Simulation summary

Task: estimate the r²SCAN+rVV10 result for Nb5S2(001) surface in I4/mmm.
Answer: γ_surf 0.36 J m-2

Task: estimate the r²SCAN+U result for Mn8Ca6Na2H3Si15BO45 in P1.
Answer: highest magnetic moment on any atom 4.23 μB, spontaneous magnetization 0.00 T and min(E_non-FM) − EFM -13 meV per magnetic atom

Q: What does r²SCAN give for Dy5CrB6O18 in P-3?
A: The crystallographic density Dx is 5.98 g/cm³ and the energy relative to competing phases is 41 meV per atom.

Q: What does RPBE give for L12 AuAg3(111) surface in Pm-3m (slab: large)?
A: The DFT (RPBE) adsorption energy for O* is 2.28 eV, the energy of adsorption of OH (GGA-RPBE) is 0.82 eV and the difference in adsorption energy (O minus OH) calculated with the RPBE functional is 1.46 eV.

Q: What does r²SCAN give for Be2MgS3(010) surface in Cc?
A: The non-dissociative H2 adsorption energy with the r2SCAN functional is -0.17 eV.

Q: What does r²SCAN+rVV10 give for AlYSe2 in R-3m?
A: The magnetic moment is 0.00 μB per atom.

Q: What does r²SCAN+rVV10 give for Cu2Hf4NaSi4As2Te2Cl in I4/mmm?
A: The shear modulus is 34 GPa and the tensile modulus is 85 GPa.

Q: What does a learned potential, on slabs that it relaxed and DFT didn't give for AlO(OH) (aluminum oxyhydroxide) in Pnma?
A: The weighted surface energy ⟨γ⟩ from the Wulff construction (slabs optimised with an ML potential, not with DFT) is 0.90 J m-2, the surface area share of the dominant form in the equilibrium morphology (slabs relaxed by ML potential, not DFT) is 71 %, the equilibrium morphology flatness from MLFF-optimised slabs without DFT re-optimisation is 1.01, the elongation of the equilibrium crystal shape from slabs relaxed with a machine-learned potential rather than DFT is 2.26 and the ECS sphericity from MLFF-relaxed slabs without DFT relaxation is 0.82.

Measurements on Ru2Si3 (P-4c2) find a volume of 13.47 Å³/atom (diffraction).
Q: What does r²SCAN give for Ru2Si3 (ruthenium sesquisilicide) in P-3m1?
A: The mean atomic volume is 14.0 Å³/atom.

Task: estimate the r²SCAN result for Al2ZnIrOs in I4mm.
Answer: crystallographic density Dx 12.31 g/cm³, energy relative to competing phases 102 meV per atom, crystal binding energy relative to isolated atoms 5.31 eV atom⁻¹ and N(EF) 0.23 per eV per atom

Task: estimate the r²SCAN+U result for V6YSr9O26 in Pm.
Answer: bulk modulus B 80 GPa

Q: What does r²SCAN give for PtRu3Ti4(112) surface in Pmmm?
A: The γ_surf is 2.14 J m-2.

Task: estimate the r²SCAN+U result for WMn8Si15O40 in P-1.
Answer: bulk modulus B 148 GPa

Task: estimate the r²SCAN result for BiPt24Mn7 in Pm-3m (remark: the magnetic order is undecided).
Answer: magnetic moment 0.75 μB per atom

Task: estimate the DD-r²SCANH with spin-orbit coupling result for BeZn2Se3 in Cc.
Answer: theoretical band gap Eg 3.52 eV

Q: What does r²SCAN, against HSE06's band edges give for interstitial Li in Ga3Al5O12 in R3?
A: The EC − ED is 0.27 eV and the deepest defect level measured from the nearest band edge is 0.27 eV.

Q: What does r²SCAN give for Al7GaO12(12-32) surface in R-3?
A: The γ_surf is 1.90 J m-2.

Q: What does r²SCAN give for Co2ZrScSi2 in Pmn21?
A: The magnetic moment is 0.00 μB per atom.

Task: estimate the r²SCAN+U ΔSCF result for Gd9La7Si8O40 in P1 (site: La1).
Answer: Stokes shift energy of trivalent cerium 0.59 eV

Q: What does HSE give for YTl3O6 in Ia-3?
A: The mean atomic volume is 14.8 Å³/atom.

Q: What does QSGW with the vertex give for Ga2InAs3 in Cmc21?
A: The Eg (QSGW with vertex corrections) is 1.26 eV and the Eg^dir (QSGW + vertex) is 1.26 eV.

Q: What does r²SCAN give for Al25Y2N27 in P3m1?
A: The bulk modulus B is 199 GPa.

Q: What does r²SCAN give for W2SeS3 in Cmce?
A: The mean atomic volume is 19.8 Å³/atom.

Task: estimate the HSE result for In3Rh6AsS4 in P2.
Answer: crystallographic density Dx 8.00 g/cm³ and energy relative to competing phases 79 meV per atom